According to PBEsol, Mg2CdTeO6 (R3) has a static k value of 11.2.
According to PBEsol, Cs2Ga2BrCl5 (P1) (-1% biaxial strain in the (001) plane) (remark: without LO-TO splitting) has a highest optical phonon frequency at Γ of 357 1/cm.
According to optB88-vdW, HgZn2CdTe4 (Pm) has a hole effective mass mh* harmonically averaged over directions of 0.087 m_e.
At the r2SCAN level, scheelite ZrGeO4 (+1.5% biaxial strain in the (001) plane, other dimensions held) (remark: without LO-TO splitting) shows a highest optical phonon frequency at Γ of 762 1/cm. Experimentally, unstrained ZrGeO4 (I41/a) has a highest zone-centre phonon of 802 cm⁻¹ (powder, Raman spectroscopy).
According to LAK, Sn2GeSi5 (P3m1) has a volume per atom of 24.7 Å3/atom.
At the rVV10 level, NbMoVCrC2 (P4mm) shows a density of states N(E) averaged over approximately EF ± 0.4 eV of 0.617 states/eV per atom.
According to HISS, ScZrRhCu (F-43m) (+1.5% biaxial strain in the (001) plane) has a calculated energy gap of 0.00 eV.
At the HSE06 level, CsSrBiBr6 (P312) (+1.6% biaxial strain in the (11-20) plane) shows a calculated Eg (direct) of 4.527 eV.